DFT results

Ag₄MnAuO₅ [Cmcm] by PBE+U -> atomic volume 14.8 Å³ per atom
Ga₃Al₂Sb₄As [R3m] by PBE -> atomic volume 28.8 Å³ per atom
Ti₃GeO₈ [Cmmm], +2.4% biaxial strain parallel to (010) by MACE-MPA-0 (machine-learned potential) -> atomic volume 10.9 Å³ per atom
Ga₅P₂As₂Sb [Cm] by GFN1-xTB (tight binding) -> atomic volume 24.2 Å³ per atom
Mg₃BiPAs₂ [P6̄m2] by PET-OMAD-S+D3(BJ) (machine-learned potential) -> atomic volume 28.2 Å³ per atom
LiPtGa₂ [Fm3̄m] by LDA -> atomic volume 13.7 Å³ per atom [experiment: volume = 13.87 Å³/atom (diffraction)]
In [Im-3m] by r2SCAN+rVV10 -> atomic volume 26.2 Å³ per atom [experiment: In (I4/mmm): volume = 26.14 Å³/atom (diffraction)]
Ba₃TaHf₂O₉ [P4/mmm] by PBE -> atomic volume 14.6 Å³ per atom